Simulation summary

β-GaSe in P63/mmc was studied in PBE+D3(BJ), where its calculated Eg^dir equals 0.848 eV. When it is measured, the smallest direct gap is 1.97 eV (powder, diffuse reflectance).
LaAlO₃ in Imma, No. 74 was studied in DFT (LDA) (remark: doubtful: it includes the strain energy of another functional's geometry), where its E − E(I4/mcm) equals 0.15 meV/atom.
HCrO2 in Pmn21 was studied in DFT (LDA) (remark: not the ground state), where its net magnetization equals 0.75 Bohr magnetons per atom.
MgAgAuSn in F-43m, No. 216 was studied in revPBE+D3(BJ), where its calculated band gap equals 0.00 eV.
CsCl in P63/mmc was studied in GW (G0W0 from PBE), where its calculated band gap equals 7.19 eV. In experiments on CsCl (Pm-3m), the band gap is 8.3 eV.
CuAl₇ in C2/m, No. 12 (at 3 GPa) was studied in DFT-PBEsol, where its mean atomic volume equals 15.0 Å^3/atom.
GeC₅Si₂ in Cm, No. 8 (+1% uniaxial strain along [100]) was studied in HSE06@PBE, where its calculated band gap equals 2.04 eV.
Cd₂InAlO₅ in P6₃/mmc, No. 194 was studied in DFT-PBEsol, where its E_f equals -1.71 eV/atom.
A sheet of TaWS₂Se₂ (+1% biaxial strain in its plane) was studied in PW91, where its DOS within ~0.2 eV of EF equals 0.440 states/eV per atom.
Within DFT-PBEsol, K₂BiNbO₆ in Fm-3m, No. 225 (remark: doubtful) is found to have a direction-averaged hole mass mh (harmonic mean) of 1.408 m_e.
Pb₂BiTaO₆ in Amm2, No. 38 (+0.5% biaxial strain in the (001) plane) was studied in DFT-PBEsol, where its unit-cell parameter a equals 8.107 Å, its b-axis lattice constant equals 6.362 Å, its lattice constant c equals 6.460 Å, its density equals 8.974 g/cm³, its average distance from each atom to its closest neighbor equals 2.071 Å and its shortest Ta–X distance (X in the first shell) equals 1.849 Å.
hexagonal close-packed Ni (-2.4% biaxial strain in the (11-20) plane, other dimensions held) was studied in DFT-PBEsol, where its average distance from each atom to its closest neighbor equals 2.402 Å, its shortest Ni–X distance (X in the first shell) equals 2.402 Å and its d_max from Ni to its first coordination shell equals 2.446 Å.